{"compound": "MoAs", "space_group": "I41md", "system": "-0.5% biaxial strain in the (001) plane", "method": "r2SCAN+rVV10", "DOS within ~0.2 eV of EF [states/eV per atom]": 0.649, "Fermi-surface average of vF [10⁵ m/s]": 3.610}
{"compound": "zirconium nitride bromide", "system": "nanosheet, under an in-plane biaxial strain of +1%", "method": "RPBE", "E_vac − E_CBM [eV]": 4.69}
{"compound": "wurtzite gallium antimonide", "space_group": "P6_3mc, hexagonal", "method": "CHGNet 0.3.0 (machine-learned potential)", "bulk modulus B0 [GPa]": 26, "expt.": "GaSb (zincblende, F-43m): bulk modulus 56.3 GPa"}
{"compound": "hafnium germanate", "space_group": "Pmmn, orthorhombic", "method": "PBE", "remark": "doubtful", "atomic volume [Å3/atom]": 12.3, "expt.": "HfGeO4 (I41/a): volume 10.34 Å³/atom (diffraction)"}